crystal; space group; case; method; remark; result; measured
AuIn; P3m1; -3% biaxial strain in the (0001) plane; PW91; -; density of states within about 0.4 eV of the Fermi level 0.338 states/eV per atom; -
TaWO4; #65; -; GGA-PBEsol; -; formation energy -2.29 eV per atom; -
hcp zinc; -; -; GGA-PBEsol; -; volume 14.1 Å³ per atom; volume = 15.21 Å³/atom (diffraction)
TiSn3S3Se5; #156; +1% biaxial strain in the (0001) plane, other dimensions held; r²SCAN; -; hole mass (harmonic mean over directions) 0.886 m_e; -
Sb4N3F3; #12; -; WC; -; computed smallest direct gap 0.310 eV; -
Fe3TeO6; R3; +1.5% uniaxial strain along [0001]; GGA-PBE; -; computed band gap 0.00 eV; -
B2 lithium auride; -; -; PET-MAD-S 1.6 (machine-learned potential); -; energy relative to the P2/m structure -57.63 meV/atom; -
WMo2ReS8; #25; -; PBE+D3(BJ); -; "lattice constant a 3.137 Å; lattice constant b 12.07 Å; lattice constant c 5.457 Å; density 6.579 g/cm³; mean distance to the nearest neighbour 2.394 Å; shortest distance from W to its first shell of neighbours 2.400 Å"; -
InGaO3; R-3; -; PW91; -; mean electron effective mass 0.17 electron masses; -
LiFe2ZnAs2; #99; +2% uniaxial strain along [001]; MACE-MPA-0 (machine-learned potential); -; volume 14.5 Å³ per atom; -
YLu2ScO6; #146; -; GGA-PBEsol; -; computed band gap 4.07 eV; -
GeSiC; #44; +2% biaxial strain in the (001) plane; PET-OMat-S (machine-learned potential); -; volume 14.8 Å³ per atom; -
ScInAl2O6; P-3m1; at 3 GPa; TPSS; -; hole mass (harmonic mean over directions) 1.562 m_e; -
Ge3Si11; #160; -; Tersoff (force field); without LO-TO splitting; highest zone-center phonon frequency 529 cm⁻¹; -
spinel cadmium chromium sulfide; #227; -; GGA-PBE; -; largest spin moment on one atom 2.721 μB; ordered moment = 3 μB (normal cubic spinel, single crystal, for Cr, 2 K, SQUID magnetometry)
Y2Ga3N5; #139; -; rSCAN; doubtful; hole mass (harmonic mean over directions) 0.846 m_e; -
BaBi2; #191; on the lattice of BaSb2; GGA-PBE; -; "mean distance to the nearest neighbour 3.270 Å; mean distance from the Bi site to its 3 nearest neighbours 2.999 Å"; -
YCr2CdO6; #6; -; PBE+U; -; formation energy -2.47 eV per atom; -
L12 PdCu3; -; -; GGA-PBEsol; -; density of states within about 0.2 eV of the Fermi level 0.382 states/eV per atom; -
TaMoSe4; #187; -; PBE+D3(BJ); -; "density 7.980 g/cm³; mean distance to the nearest neighbour 2.562 Å; lattice constant a 3.354 Å; lattice constant c 12.66 Å; mean distance from the Ta site to its 6 nearest neighbours 2.581 Å"; -
Cr2Ge2O7; #12; -; r²SCAN; -; computed gap between filled and empty bands at the mesh's k-points, which can be wider than the band gap (0 if under 0.1 eV) 2.32 eV; -
LiInO2; Cmmm; -; GGA-PBE; -; mean electron effective mass 0.29 electron masses; -
In2PAs; #160; -; PBE0; -; computed smallest direct gap 1.214 eV; -
TaCo4Al; #164; spins ferromagnetic; r²SCAN; -; computed band gap 0.00 eV; -
Ta5Al2C3; R-3m; at 4 GPa; r²SCAN; -; density of states within about 0.2 eV of the Fermi level 0.159 states/eV per atom; -
CSi2O6; #21; at 12 GPa; GGA-PBE; doubtful; lattice constant b 8.046 Å; -
In3Ag5O4; C2/m; -; MACE-MPA-0 (machine-learned potential); without LO-TO splitting; highest zone-center phonon frequency 445 cm⁻¹; -
VNb3S4Se4; P-3m1; -; PBE+D3(BJ); -; computed band gap 0.00 eV; -
TaNi2; #139; at 9 GPa; GGA-PBE; -; change in volume -3.818 %; -
TiZr2O6; P-3m1; -; r²SCAN; -; "density 5.774 g/cm³; mean distance to the nearest neighbour 2.117 Å; lattice constant a 3.558 Å; lattice constant c 8.560 Å; mean distance from the Ti site to its 8 nearest neighbours 2.112 Å"; -
Sc5Al3N8; #156; -; PET-MAD-S 1.6 (machine-learned potential); -; volume 12.1 Å³ per atom; -
Cd2ZnSSe2; #119; -; Stillinger-Weber (force field); -; "elastic constant C44 34.86 GPa; Poisson's ratio (Hill average) 0.267; longitudinal speed of sound in a polycrystal 4.423 km/s; transverse speed of sound in a polycrystal 2.492 km/s; elastic Debye temperature 282.2 K"; -